Calculated properties

Nb2W2Mo (Fmm2)
functional: PET-OMat-S (machine-learned potential)
E_f: -0.03 eV per atom

Sc4Mn4Pb3Si (scandium manganese lead silicide) (#107)
functional: PBEsol
ScMnPb–ScMnSi mixing energy (P4/nmm endmembers as reference): 39.31 meV atom⁻¹
VRH Poisson's ratio: 0.300
polycrystalline longitudinal elastic wave velocity vl: 4.388 km s⁻¹
isotropic aggregate VS: 2.344 km s⁻¹
elastic-constant Debye temperature TD: 293.9 K

sodium nickel dioxide (NaNiO2) (#14), (010) surface, t_film = 7.5 Å
functional: PBEsol
electron work function: 3.60 eV

Fr4RbBr5 (francium rubidium bromide) (#71), (100) surface, t_film = 7.7 Å
functional: HSE06
average nearest-neighbor distance: 3.590 Å
z_max − z_min of the slab's atomic positions: 5.158 Å
separation of the closest pair of atoms: 3.407 Å

MgCd3ZnTe5 (magnesium cadmium zinc telluride) (#160), (11-20) surface, t_film = 4.5 Å
functional: r2SCAN
VBM depth below vacuum: 5.75 eV

Th3As4 (I-43d), Y substituting for Th, 1 in 12
functional: HSE06
theoretical widest band gap in the vicinity of the Fermi level: 0.481 eV
theoretical energy separation between the highest filled and lowest empty states: 0.000 eV
expt.: undoped Th3As4 (I-43d): band gap = 0.43 eV (experimental value quoted from the Gmelin handbook)

Mo2NbSSe5, neutral Se vacancy (site 1 of 5) in a sheet, cell size N_atoms = 27
functional: r2SCAN
distance between the outermost atomic planes: 3.445 Å
average outward breathing displacement of the defect's nearest neighbours: 0.145 Å
largest displacement of a host atom: 0.386 Å

AgAuCuSn (P3m1), (11-20) surface, 6.3 Å film
functional: rev-vdW-DF2
remark: doubtful
average DOS within approximately ±0.2 eV of the Fermi level: 0.344 states/eV per atom

CsK2OsO4 (cesium potassium osmium oxide) (#119)
functional: r2SCAN+rVV10
remark: doubtful: it includes the strain energy of another functional's geometry
E_f: -1.51 eV per atom

β-barium fluorozirconate (110), t_film = 12.6 Å
functional: r2SCAN
surface energy γ: 0.38 J m-2

Ag3TeSe3F (#160)
functional: LDA
hole effective mass mh* harmonically averaged over directions: 0.553 mₑ

Ba2Pt6GaGe (barium platinum gallium germanide) (#166), neutral Pt interstitial, 30-atom simulation cell, with respect to the elemental phases
functional: PET-OMAD-S (machine-learned potential)
formation energy E_f: 0.90 eV

intermetallic CoPd2 (001) (#139), t_film = 16.6 Å
functional: HSE06
remark: doubtful: it includes the strain energy of another functional's geometry
surface energy γ: 1.15 J m-2

Fe3PtPd2 (Pmmm)
functional: PET-OMat-S (machine-learned potential)
E_f: -0.12 eV per atom

CsH4MnO2F4 (C2/c), neutral F vacancy (site 2 of 2), 24-atom cell, from the pure elements
functional: HSE06
remark: doubtful: it includes the strain energy of another functional's geometry
formation energy E_f: 3.03 eV

Ba2OFAt (#12), neutral Ba vacancy (5-fold site), 30-atom simulation cell, with respect to the elemental phases
functional: HSE06
remark: doubtful: it includes the strain energy of another functional's geometry
formation energy E_f: 8.24 eV

Sr2Cu2Zn (Immm), (100) surface, 4.2 Å film
functional: HSE06
remark: doubtful
electron work function: 2.49 eV

intermetallic MgSc2Ir (110) (#123), t_film = 17.6 Å
functional: r2SCAN+SOC
electron work function: 3.51 eV

BaGeP2 (#122)
functional: HSE06
theoretical lowest direct band-gap energy E_dir: 1.475 eV

intermetallic Sc9ZrAl2 (#123), In substitutional on Al, 1 of 4 replaced
functional: MACE-MPA-0 (machine-learned potential)
substitution energy E_sub: -0.19 eV

intermetallic Ti3Ta2NbRu6 (#107), neutral Ru vacancy (site 1 of 3), cell size N_atoms = 24
functional: HSE06
average DOS within approximately ±0.4 eV of the Fermi level: 0.419 states/eV per atom

GeSi3C3Sn (010) (#38), t_film = 6.9 Å
functional: HSE06
remark: doubtful
average DOS within approximately ±0.2 eV of the Fermi level: 0.341 states/eV per atom

Ge3Se2Te (P21/m), S substituting for Te, 1 in 8
functional: PET-OMat-S (machine-learned potential)
substitution energy E_sub: -0.27 eV

RuO2 (Pa-3), Hf substituting for Ru, 1 in 8
functional: HSE06
average DOS within approximately ±0.4 eV of the Fermi level: 0.285 states/eV per atom

intermetallic MgScZr (100) (#107), t_film = 8.0 Å
functional: PBEsol
surface energy γ: 1.51 J m-2

IrAlO4 (Cmmm), (100) surface, 6.2 Å film
functional: HSE06
remark: doubtful: it includes the strain energy of another functional's geometry
surface energy γ: 2.20 J m-2

W2SeTe3 (#6), sheet, thickness 1 layer
functional: r2SCAN+D3(BJ)
theoretical VBM–CBM gap: 0.00 eV

La2NiGa6 (Fm-3m), (110) surface, 9.4 Å film
functional: SOGGA
average DOS within approximately ±0.2 eV of the Fermi level: 0.469 states/eV per atom

MgCdSe2 (magnesium cadmium selenide) (#115), P substitutional on Se, 1 of 16 replaced
functional: r2SCAN
a-axis length: 4.263 Å
cell length c: 6.028 Å
average distance from the impurity site to the 4 nearest atoms: 2.517 Å
relative change in mean atomic volume: -0.473 %

intermetallic Mg3WRh4 (#139), neutral W-on-Rh antisite, 32-atom simulation cell, with respect to the elemental phases
functional: r2SCAN+SOC
remark: doubtful: it includes the strain energy of another functional's geometry
formation energy E_f: 3.04 eV

intermetallic IrPt (100) (#129), t_film = 5.5 Å
functional: r2SCAN+SOC
surface energy γ: 2.21 J m-2

indium pyrosilicate (In2Si2O7) (#227)
functional: PBEsol
theoretical widest band gap in the vicinity of the Fermi level: 1.942 eV
theoretical energy separation between the highest filled and lowest empty states: 1.942 eV